formula & symmetry & case & method & remark & result & measured \\
\hline
CdZnSSe & P63mc & +1% biaxial strain in the (10-10) plane & r2SCAN0 & - & computed minimum vertical band gap 3.062 eV & Cd0.5Zn0.5S0.5Se0.5 (wurtzite, P63mc): band gap = 2.45 eV (film, 300 K, optical transmission) \\
LiClF6 & R-3 & - & DD-r2SCANH & - & computed minimum vertical band gap 6.938 eV; median photon energy hν for optical transitions 10.52 eV & - \\
ordered Ge$_{1.5}$Si$_{1.5}$N$_4$ & #146 & +1.5% uniaxial strain along [0001] & evGW@r2SCAN & - & computed minimum vertical band gap 5.552 eV & - \\
ordered ZrPtSn$_{0.25}$Ge$_{0.25}$Si$_{0.5}$ & #6 & -1.2% uniaxial strain along [001] & GW (G0W0@r2SCAN) & - & computed minimum vertical band gap 1.543 eV & - \\
yttrium heptatantalate & #188 & +0.5% biaxial strain in the (0001) plane & DFT (r2SCAN) & - & computed minimum vertical band gap 3.797 eV & - \\
potassium peroxide & #64 & +0.75% uniaxial strain along [100] & B1WC & - & computed minimum vertical band gap 3.923 eV & - \\
GeSb$_2$Se$_4$ & - & freestanding sheet & HSE12s & - & computed minimum vertical band gap 0.609 eV & - \\
Ga3B3As4Sb2 & P3m1 & - & PBEsol+D3 & doubtful: the gap is so narrow that the bands may be crossed or inverted & computed minimum vertical band gap 0.064 eV & - \\
HfV$_2$WO$_{10}$ & #75 & at 10 GPa & MS-PBEl & - & computed minimum vertical band gap 1.349 eV & - \\
beta-vanadium pentoxide & - & -1% biaxial strain in the (001) plane & HSE06+D3(BJ) & - & computed minimum vertical band gap 3.152 eV & unstrained V2O5 (Pmmn): smallest direct gap = 2.3 eV (powder, diffuse reflectance) \\
cesium dichlorobromide & #194 & +2% biaxial strain in the (0001) plane & PBE0 & - & computed minimum vertical band gap 4.720 eV & - \\
ordered Ga$_{0.75}$Al$_{0.25}$Se$_{0.625}$S$_{0.375}$ & #156 & +1.5% biaxial strain in the (0001) plane & HSE06+D3 & - & computed minimum vertical band gap 2.057 eV; directionally averaged hole effective mass (harmonic mean) 0.689 m_e; E$_{strain}$ 3.848 meV per atom; mean biaxial stress (tension positive) 1.888 GPa & - \\
MgSbF$_5$ & #2 & on the lattice of MgAuF5 & hybrid DFT (HSE06) & - & computed minimum vertical band gap 3.806 eV & - \\
BeZn$_2$Se$_2$Te & #156 & +0.75% biaxial strain in the (10-10) plane & DD-r2SCANH & - & computed minimum vertical band gap 1.837 eV & - \\
Zn$_2$Bi$_2$O$_7$ & #12 & on the lattice of Zn2V2O7 & DFT-PBEsol & doubtful: the gap is so narrow that the bands may be crossed or inverted & computed minimum vertical band gap 0.145 eV & - \\
Sc$_4$C$_3$ & #220 & - & TM & - & computed minimum vertical band gap 0.407 eV & - \\